Simulation summary

| formula | symmetry | case | method | work function [eV] | observed |
|---|---|---|---|---|---|
| NbSe2 | P63/mmc | sheet, 3 layers | PBE+D3(BJ) | 5.55 | NbSe2 (P63/mmc): work function = 5.9 eV |
| (010) TiPdSi2 surface | Pmc2_1 | d_slab = 14.3 Å | PBEsol | 4.72 | - |